## orthorhombic RhSmS₃ [Pnma]
DFT-r2SCAN results
cell volume per atom: 18.6 Å^3/atom

## orthorhombic Ga₂BeO₄ [Pnma]
DFT-HSE06 results
cell volume per atom: 9.0 Å^3/atom

## cubic Al₃Ta₃C [Fd3̄m]
DFT-r2SCAN results
cell volume per atom: 14.4 Å^3/atom

## tetragonal PdFe₂ [I4/mmm]
DFT-r2SCAN results
cell volume per atom: 13.2 Å^3/atom

## indium beta-alumina (Al₁₁InO₁₇)
DFT-HSE06 results
cell volume per atom: 10.7 Å^3/atom

## rhombohedral Pb₂LiTeO₆ [R3̄]
DFT-r2SCAN results
cell volume per atom: 12.8 Å^3/atom

## orthorhombic NbTaTe₆ [Amm2]
r2SCAN+rVV10 results
cell volume per atom: 26.9 Å^3/atom

## orthorhombic Zn₂CdYP₃ [Cmc2₁]
r2SCAN+rVV10 results
cell volume per atom: 20.3 Å^3/atom

## monoclinic BeB₂S₄ [Pc]
DFT-r2SCAN results
cell volume per atom: 14.3 Å^3/atom

## rhombohedral SnTiGe₂Se₆ [R3]
optB88-vdW results
cell volume per atom: 25.9 Å^3/atom

## cubic SrTe₂ [Pa3̄]
DFT-r2SCAN results
cell volume per atom: 41.3 Å^3/atom

## tetragonal Ca₂HBr₂F [P4̄m2]
DFT-r2SCAN results
cell volume per atom: 20.4 Å^3/atom

## cubic MoBe₄O₇ [F4̄3m]
DFT-r2SCAN results
cell volume per atom: 9.1 Å^3/atom

## trigonal Cu₂LuLi₂Te₄ [P3̄m1]
r2SCAN+D4 results
cell volume per atom: 23.7 Å^3/atom

## Sc14Ni3Ga3 [P42/nmc]
DFT-r2SCAN results
cell volume per atom: 20.4 Å^3/atom

## monoclinic TaLuCaN₃ [C2/m]
DFT-HSE06 results
cell volume per atom: 12.4 Å^3/atom

## trigonal Zr₇Al₃N₁₁ [P31m]
DFT-r2SCAN results
cell volume per atom: 12.1 Å^3/atom

## Ba4Pt11In [R3m]
DFT-r2SCAN results
cell volume per atom: 20.8 Å^3/atom

## rhombohedral HfLuN₂ [R3̄m]
DFT-r2SCAN results
cell volume per atom: 12.3 Å^3/atom

## 1T-HfS2 [P-3m1]
r2SCAN+rVV10 results
cell volume per atom: 22.4 Å^3/atom

## rhombohedral Al₄ScN₅ [R3m]
DFT-HSE06 results
cell volume per atom: 11.2 Å^3/atom

## rhombohedral TiYN₂ [R3̄m]
DFT-r2SCAN results
cell volume per atom: 11.7 Å^3/atom

## cubic Ac₄Si₃ [I4̄3d]
DFT-HSE06 results
cell volume per atom: 32.8 Å^3/atom

## orthorhombic Sc₂PbTe₃Se [Pnma]
DFT-r2SCAN results
cell volume per atom: 29.4 Å^3/atom

## orthorhombic GeIrSe [Pca2₁]
r2SCAN+rVV10 results
cell volume per atom: 17.9 Å^3/atom

## tetragonal Ag₂SiP₂ [I4̄2d]
DFT-r2SCAN results
cell volume per atom: 18.4 Å^3/atom

## Ag2PdWS4 [P-42m]
DFT-HSE06 results
cell volume per atom: 26.4 Å^3/atom

## rhombohedral AlGaMg₂Li₄ [R3m]
DFT-r2SCAN results
cell volume per atom: 17.6 Å^3/atom

## KGaTe2 [I4/mcm]
r2SCAN+rVV10 results
cell volume per atom: 31.5 Å^3/atom

## trigonal SbS₂ [P3̄m1]
r2SCAN+rVV10 results
cell volume per atom: 23.5 Å^3/atom

## Ti3WN4 [Pm-3m]
DFT-r2SCAN results
cell volume per atom: 9.6 Å^3/atom

## cubic GaP
DFT-HSE06 results
cell volume per atom: 20.4 Å^3/atom
lab value: volume = 20.24 Å³/atom (diffraction)